cubic BaTiO$_3$ (+1% uniaxial strain along [110]) was studied in PET-MAD-S 1.6 (machine-learned potential), where its average volume per atom equals 12.8 Å³/atom. When unstrained BaTiO3 (Pm-3m) is measured, the volume is 13.61 Å³/atom (diffraction).

Within DFT (PBEsol), ScInN$_2$ (P4/mmm) (+1.5% uniaxial strain along [001]) is found to have a softest optical mode frequency at q = 0 (negative if unstable) of 150.6 cm^-1.

InScO$_3$ (R3c) (at 15 GPa) was studied in DFT (PBEsol), where its lattice constant a equals 5.316 Å, its c-axis length equals 13.87 Å, its crystal density equals 6.100 g/cm^3, its average distance from each atom to its closest neighbor equals 2.025 Å, its shortest center-to-vertex distance in the Sc coordination polyhedron equals 2.012 Å and its distance from scandium to the furthest atom in its first coordination sphere equals 2.137 Å.

HfSiC$_2$ (R3m) was studied in WC (remark: doubtful: it includes the strain energy of another functional's geometry), where its enthalpy of formation equals -0.04 eV per atom.